Formula	Space group	Case	Method	Remark	Result	experiment
Co₄Au	No. 87	antiferromagnetic order between adjacent (001) planes	PBEsol	-	volume 11.3 Å³ per atom	-
CBrN	P4/nmm	-	r2SCAN+D3(BJ)	without LO-TO splitting	top optical phonon 2242 cm⁻¹	CBrN (Pmmn): highest zone-centre phonon 2190 cm⁻¹ (polycrystal, 78 K, Raman)
Al₃Cu₃SeS₅	No. 157	at the lattice parameters of Sc₃Cu₃SeS₅	HISS	-	mean electron mass 0.38 electron masses	-
C₁₂H₄F₄Cl₂O₂	No. 2	-	HSE06+D3(BJ)	doubtful: it includes the strain energy of another functional's geometry	energy of formation -0.40 eV per atom	-
MgNa2SnS4	P-42m	-	evGW@r2SCAN	-	calculated band gap 4.16 eV	-
ytterbium arsenate (YbAsO₄)	No. 141	+3% strain applied along the [001] axis	MS0	doubtful	hole mass (harmonic mean over directions) 2.616 m_e	-
C6N4	Pm-3m	-	rVV10	-	energy of formation 0.34 eV per atom	-
Sc₂In₂P₃F₃	No. 5	-	HSE06	-	calculated band gap 1.21 eV	-